DFT results

- Be2Cr3Li6Si6F6 [I4/mmm]: DFT-r2SCAN V/N 10.0 Å^3/atom
- AlBeB [F-43m]: DFT-HSE06 V/N 10.1 Å^3/atom
- MgNb2O4 [Pnnm]: r²SCAN+U V/N 11.2 Å^3/atom
- Tc2ThSiC [Cmcm]: DFT-r2SCAN V/N 16.1 Å^3/atom
- TiHf2B4N [R-3m]: DFT-r2SCAN V/N 9.8 Å^3/atom
- DyMoO3 [Pnma]: r²SCAN+U V/N 12.3 Å^3/atom
- cubic V4GaS8: DFT-r2SCAN V/N 17.6 Å^3/atom; vs measured: volume 17.34 Å³/atom (diffraction)
- HfO(SeO3) [C2/c]: r²SCAN+D4 V/N 15.1 Å^3/atom
- BaTlBi [P3m1]: r²SCAN+rVV10 V/N 37.4 Å^3/atom
- AuSbTe [P2_13]: r²SCAN+rVV10 V/N 26.5 Å^3/atom
- Sn3Ba2O8 [C2/m]: DFT-r2SCAN V/N 16.2 Å^3/atom
- Sn2Ag2Si3As6 [I-42m]: DFT-r2SCAN V/N 23.2 Å^3/atom
- TmDy6S8 [Fm-3m]: DFT-r2SCAN V/N 22.1 Å^3/atom
- ScMn3O6 [P-1]: DFT-r2SCAN V/N 10.8 Å^3/atom
- Cd3HgSe4 [I-42m]: r²SCAN+rVV10 V/N 28.5 Å^3/atom
- MgAl2Ta2O9 [Cc]: DFT-r2SCAN V/N 10.3 Å^3/atom
- Sc2PdCaLi2Na4O8 [P-1]: r²SCAN+rVV10 V/N 12.2 Å^3/atom
- Sn4Zn2Li3 [P6_3/mmc]: DFT-r2SCAN V/N 21.6 Å^3/atom; vs measured: volume 21.82 Å³/atom (293 K, diffraction)
- Lu2CaO4 [P2/m]: DFT-HSE06 V/N 15.1 Å^3/atom; vs measured: Lu2CaO4 (Pnma): volume 13.29 Å³/atom (diffraction)
- Ga4OSe4 [Amm2]: DFT-r2SCAN V/N 24.1 Å^3/atom
- MgGe2Te2 [P-3m1]: r²SCAN+rVV10 V/N 27.9 Å^3/atom
- FeGa3 [P42/mnm]: DFT-r2SCAN V/N 15.5 Å^3/atom; vs measured: volume 16.12 Å³/atom (diffraction)
- Ni2Be3Si [P-3m1]: DFT-r2SCAN V/N 9.3 Å^3/atom
- Ni2Pr2Ca [R-3m]: DFT-r2SCAN V/N 29.0 Å^3/atom
- CrBe2Te3 [P4_2/mmc]: DFT-r2SCAN V/N 25.1 Å^3/atom
- Al2O3 [Cmc2_1]: DFT-HSE06 V/N 13.2 Å^3/atom; vs measured: Al2O3 (R-3c): volume 8.47 Å³/atom (300 K, diffraction)
- HoRuB2 [Pnma]: DFT-r2SCAN V/N 12.3 Å^3/atom
- Li5SiSb4 [C2/m]: DFT-r2SCAN V/N 20.4 Å^3/atom
- GaCdNi3Ge [P-6m2]: DFT-r2SCAN V/N 14.7 Å^3/atom
- HgCu2Cs4O4 [C2/m]: r²SCAN+U V/N 26.0 Å^3/atom
- Ag2Ti2O10AsP [Pna2_1]: r²SCAN+rVV10 V/N 13.1 Å^3/atom
- BiTe4I [P3m1]: DFT-r2SCAN V/N 38.1 Å^3/atom